DFT results

When AmO2 (Fm-3m) is measured, the volume is 12.95 Å³/atom (diffraction).
Q: What does r2SCAN meta-GGA give for AmO2 (Fm-3m)?
A: The volume per atom is 12.9 Å³ per atom.

Task: estimate the r2SCAN meta-GGA result for B19 NbPt.
Answer: volume per atom 16.2 Å³ per atom

Measurements on unstrained VCo3 (P6/mmm) find a volume of 11.21 Å³/atom (diffraction).
Task: estimate the PET-MAD-S 1.6 (machine-learned potential) result for cubic VCo3 (Pm-3m) (+1% biaxial strain parallel to (111)).
Answer: volume per atom 10.7 Å³ per atom

Task: estimate the OFR2 result for MgSn2As2 (R-3m).
Answer: volume per atom 23.4 Å³ per atom